## Pt7Te (space group Fm-3m)
GFN1-xTB (tight binding) results
remark: without LO-TO splitting
highest-frequency Γ mode without LO–TO splitting: 164 1/cm

## tetragonal As1 Mn1 O1 Sc1 (space group P4/nmm)
rVV10 results
volume per atom: 14.6 Å^3/atom

## monoclinic Ge6 Mo1 Si2 Ti2 W1 (space group C2)
r2SCAN results
volume per atom: 15.0 Å^3/atom

## monoclinic Cd1 Hg1 Mg2 Se4 (space group Pm), under biaxial strain of +1% in the (100) plane
LDA results
calculated lowest direct bandgap: 0.708 eV

## CaCuSi2 (space group P63/mmc)
r2SCAN results
ρ(300 K): 21.9 μΩ-cm

## trigonal Nb2 S2 Se4 Ta1 (space group P3m1)
r²SCAN+rVV10 results
density ρ: 6.483 g/cc
⟨dNN⟩: 2.544 Å
unit cell dimension a: 3.448 Å
lattice constant c: 18.58 Å
average nearest-neighbor distance at the 6-coordinate Nb site: 2.569 Å

## tetragonal Al1 Fe6 Ga1 Si4 (space group I4/mmm), under uniaxial strain of +3% in the [001] direction
PET-MAD-S 1.6 (machine-learned potential) results
strain energy Es: 8.895 meV per atom
applied uniaxial stress (σ > 0 for tension): 8.509 GPa

## trigonal C2 Ge1 Si2 Sn1 (space group P3m1)
PBEsol results
remark: without LO-TO splitting
highest-frequency Γ mode without LO–TO splitting: 754 1/cm

## zinc-blende SiGe (space group F-43m)
HSE06 results
calculated lowest direct bandgap: 2.613 eV

## monoclinic Ir5 Mo1 (space group P2/m)
r²SCAN+rVV10 results
DOS near EF (about ±0.4 eV): 0.655 states/eV per atom

## tetragonal Al1 In2 Ir3 (space group P4/mmm), under biaxial strain of +2.4% in the (001) plane
PBEsol results
remark: without LO-TO splitting
highest-frequency Γ mode without LO–TO splitting: 347 1/cm

## NiAs-type SnCu, under biaxial strain of +2% in the (0001) plane
PET-MAD-S 1.6 (machine-learned potential) results
lowest optical-branch frequency at the BZ center (negative for an imaginary mode): 92.48 1/cm

## Mn6Zn2CN (space group Fm-3m)
r2SCAN results
remark: doubtful: two programs disagree under PBEsol
total magnetic moment per atom: 2.07 μB/atom

## GeO2 (space group Cc)
HSE06+BSE results
ground-state direct-exciton binding energy: 1.212 eV
589 nm refractive index with excitonic contributions included: 1.713
experiment: GeO2 (amorphous): refractive index = 1.607 (at 589 nm)

## tetragonal Au2 Li1 S4 Sb1 (space group I-4), at the lattice parameters of LiAg2SbS4
SOGGA11 results
calculated lowest direct bandgap: 0.324 eV

## monoclinic As1 Cl2 F1 (space group Cm), external pressure of 6 GPa
HSE06+D3(BJ) results
calculated lowest direct bandgap: 4.452 eV

## MgAg2Cu (space group I4/mmm), +1.2% biaxial strain in the (110) plane
r2SCAN results
lowest optical-branch frequency at the BZ center (negative for an imaginary mode): 85.77 1/cm

## tetragonal F2 Fe2 O1 Se2 Sr2 (space group I4/mmm)
PBEsol results
remark: doubtful: two programs disagree under PBEsol
DOS near EF (about ±0.2 eV): 0.486 states/eV per atom
degree of spin polarisation around EF: -32.73 %

## corundum-type In2S3, shear strain of +4.5% between the [0001] and [1-100] directions
evGW0@r²SCAN results
calculated lowest direct bandgap: 1.728 eV
experiment: unstrained In2S3 (β, I41/amd): smallest direct gap = 2.03 eV (300 K, optical)

## tetragonal Ba1 F4 Pb1 (space group P4/mmm)
PBEsol results
bulk modulus B0: 70 GPa

## rhombohedral As1 Ga1 In1 N1 (space group R3m), under biaxial strain of -2% in the (0001) plane
MACE-MPA-0 (machine-learned potential) results
strain energy Es: 5.529 meV per atom
average in-plane stress (tensile positive): -2.240 GPa

## Ca2Cu2PAs (space group P-6m2)
PBEsol results
bulk modulus B0: 76 GPa

## orthorhombic GeS (space group Pnma), +4.5% shear strain between [010] and [100]
rVV10 results
strain energy Es: 2.212 meV per atom
stress in shear: 0.723 GPa

## cubic Au1 Ge1 Sc1 (space group F-43m), under uniaxial strain of +0.8% in the [111] direction
r2SCAN results
unit cell dimension a: 6.247 Å
density ρ: 8.572 g/cc
⟨dNN⟩: 2.701 Å
shortest Sc nearest-neighbour distance: 2.703 Å
distance from Sc to its farthest first-shell neighbor: 2.710 Å
mean strain normal to the load axis: -0.207 %

## rhombohedral O3 Te1 (space group R-3c), under biaxial strain of -3% in the (11-20) plane
r²SCAN0+SOC results
calculated band gap: 4.46 eV
experiment: unstrained O3 Te1 (VF3-type rhombohedral (phase I, beta-O3 Te1), R-3c): band gap = 3.25 eV (powder)

## Zr3N (space group P6322)
r2SCAN results
volume per atom: 18.3 Å^3/atom

## CrB-type NiB
r2SCAN results
DOS near EF (about ±0.2 eV): 0.269 states/eV per atom
⟨vF⟩: 4.826 10⁵ m/s

## NiAs-type PtSn (space group P63/mmc), (0001) plane strained biaxially by +1.5%, remaining dimensions unchanged
PET-OMat-S (machine-learned potential) results
strain energy Es: 7.700 meV per atom
average in-plane stress (tensile positive): 3.643 GPa

## tetragonal As1 Ba1 Ca2 P1 (space group P4mm)
PBEsol results
calculated lowest direct bandgap: 1.831 eV

## trigonal C3 Mo4 V2 (space group P31m)
optB88-vdW results
ΔEf: -0.28 eV atom⁻¹

## monoclinic Mg1 Na2 Se4 Zr1 (space group P2/m)
PBEsol results
remark: doubtful
conduction-band effective mass: 0.42 m_0

## B3Al4P3As4 (space group R3m)
r2SCAN results
lowest optical-branch frequency at the BZ center (negative for an imaginary mode): 50.95 1/cm
mean κ_lat (T = 300 K): 27.19 W m⁻¹ K⁻¹
basal-plane (⊥ c) lattice thermal conductivity at room temperature: 32.85 W m⁻¹ K⁻¹
lattice contribution to the c-axis thermal conductivity at room temperature: 15.86 W m⁻¹ K⁻¹
directionally averaged lattice thermal conductivity at room temperature without isotope scattering: 27.39 W m⁻¹ K⁻¹